Computed values

Q: What does r2SCAN give for the TiMgN2(010) surface (Pnma) (remark: on (010), C next to Ti, H to N)?
A: The energy of CH4's fragments side by side in r2SCAN is 0.95 eV.

Q: What does r2SCAN give for PbPt8 (P-31m)?
A: The volume is 16.1 Å³/atom.

Q: What does r2SCAN give for B1 zinc oxide?
A: The volume is 9.7 Å³/atom.
In experiments on ZnO (P63mc), the volume is 11.80 Å³/atom (diffraction).

Task: estimate the G0W0@r²SCAN result for Cs6SiTeF8 (Fm-3m) (gap: G0W0).
Answer: calculated least direct gap by G0W0, before the exciton 4.89 eV

Q: What does r2SCAN give for FePd (C2/m)?
A: The volume is 13.7 Å³/atom.

Q: What does PBEsol give for the AlGa2ScCa4O10(010) surface (P2_1/c)?
A: The surface energy is 1.18 J/m2.

Task: estimate the r2SCAN result for the HfCo2Ge(021) surface (Cmcm).
Answer: surface energy 2.21 J/m2

Task: estimate the HSEsol result for Cu3TaTe2Se2 (Cmm2).
Answer: net moment 0.00 μB/atom

Task: estimate the r2SCAN result for O as a dilute alloying solute in CeLaN2 (R-3m).
Answer: heat of solution of O on N's site -6.37 eV, heat of solution of O on N's site at saturation 0.15 eV and change of volume by one atom of O on N's site -1.8 Å³

Task: estimate the r2SCAN result for Al5Ti (P4/nmm).
Answer: energy of formation -0.26 eV/atom

Task: estimate the r2SCAN result for TlLiNaKF6 (P2_1).
Answer: shear modulus 16 GPa and Young's modulus 42 GPa

Q: What does r2SCAN give for MgAcSrAsO6 (P4_2/mmc)?
A: The energy of formation is -2.82 eV/atom.